Calculated properties

rhombohedral SiGe [R-3m] by PET-OMAD-S (machine-learned potential) => elastic stiffness constant C44 39.13 GPa
rhombohedral magnesium zinc oxide MgZn4O5 [R3m] by MACE-MPA-0 (machine-learned potential) => mean atomic volume 12.4 Å³/atom
WMoS4 [P-6m2] by GFN1-xTB (tight binding) (remark: doubtful: it relaxed to a cell whose proportions differ from the given one's by over 8%) => calculated energy gap 0.93 eV; vs experiment: WMoS4 (alloy, P63/mmc): band gap 1.4 eV (photoluminescence at ambient conditions)
orthorhombic Al2NAs [Pmn21] by MACE-MPA-0 (machine-learned potential) (remark: doubtful: it relaxed to a cell whose proportions differ from the given one's by over 8%) => E_f -0.75 eV/atom